{"compound": "monoclinic BaY₂Si₃O₁₀", "space_group": "#11", "method": "PBE0", "E_f [eV atom⁻¹]": -3.3}
{"compound": "monoclinic yttrium zirconium silicide Y₂Zr₃Si₄(100) surface", "space_group": "#14", "method": "r²SCAN", "surface energy σ [J m⁻²]": 1.5}
{"compound": "monoclinic thallium silver telluride Tl₃AgTe₂(001) surface", "space_group": "#14", "method": "r2SCAN+rVV10", "surface energy σ [J m⁻²]": 0.4}
{"compound": "antiperovskite Sc3InN", "space_group": "Pm-3m", "method": "r²SCAN", "E_f [eV atom⁻¹]": -1.3}
{"compound": "Ba3TmRu2O9", "space_group": "P63/mmc", "method": "r²SCAN", "shear modulus G [GPa]": 62, "Young's modulus (Y) [GPa]": 162}
{"compound": "α-PbO2-type MgH₂", "method": "the Bethe-Salpeter equation (on r2SCAN's bands)", "BSE-calculated electron–hole binding energy of the lowest-lying spin-singlet exciton [eV]": 0.397, "singlet–triplet exchange splitting of the lowest exciton [meV]": 123.3, "energy of the first non-dark singlet exciton relative to the lowest singlet [meV]": 229, "first bright exciton energy above S1 [meV]": 229}
{"compound": "6H-SiC(213̄0) surface", "method": "r²SCAN", "surface energy σ [J m⁻²]": 3.3, "observed": "SiC (hexagonal, P63mc): mean surface energy = 3 J/m²"}
{"compound": "tetragonal gallium arsenide GaAs(001) surface", "space_group": "#139", "method": "r²SCAN", "surface energy σ [J m⁻²]": 0.1, "observed": "GaAs (zinc-blende, F-43m): surface energy = 0.86 J/m² ((110) face)"}
{"compound": "tetragonal silver mercury tin telluride Ag₂HgSnTe₄", "space_group": "#121", "method": "Boltzmann equation in r2SCAN+rVV10", "fraction of the phonon thermal conductivity carried by interband tunneling at room temperature (r2SCAN BTE) [%]": 11.63, "mean relative phonon linewidth at room temperature (dispersion-corrected r2SCAN) [%]": 6.3}
{"compound": "orthorhombic BaZnGeSe₄", "space_group": "#40", "method": "r²SCAN", "atomic volume [Å3/atom]": 29}
{"compound": "tetragonal intermetallic V₄Zn₅", "space_group": "#139", "method": "r²SCAN", "atomic volume [Å3/atom]": 14, "observed": "volume = 14.22 Å³/atom (diffraction)"}
{"compound": "thiospinel CuIr₂S₄", "space_group": "#227", "method": "r2SCAN+rVV10", "density ρ [g/cm^3]": 8.09, "energy relative to competing phases [meV atom⁻¹]": -15, "cohesive energy of the solid [eV atom⁻¹]": 5.01, "DOS(EF) [per eV per atom]": 0.54, "observed": "density = 7.84 g/cm³ (cuproiridisite)"}
{"compound": "Heusler YAu₂In", "method": "r²SCAN", "phonon-limited resistivity at room temperature along the most conductive direction (r2SCAN) [micro-ohm cm]": 20.98, "r2SCAN electrical resistivity anisotropy ratio (max/min)": 1.00, "phonon-limited resistivity at 77 K from the Ziman formula (r2SCAN) [micro-ohm cm]": 4.82, "phonon-limited temperature coefficient of resistivity α (r2SCAN, 300 K) [% per K]": 0.339, "Drude mean free time of electrons at room temperature from the r2SCAN functional [fs]": 5.7, "Drude plasma frequency calculated with r2SCAN [eV]": 6.40}
{"compound": "tetragonal CuGa₃P₂Se₂", "space_group": "#115", "method": "HSE06 with spin-orbit coupling where it matters, averaged at 300 K, over all directions", "direction-averaged hole mass from HSE06 [mₑ]": 0.64}
{"compound": "β-Ca₃N₂", "method": "strained cells' stresses (r2SCAN)", "P-wave modulus (AMSET input) [GPa]": 132}
{"compound": "triclinic magnesium manganese fluoride MgMnF₅", "space_group": "#2", "method": "r2SCAN+U", "lowest Γ-point optical vibrational wavenumber [cm⁻¹]": 56}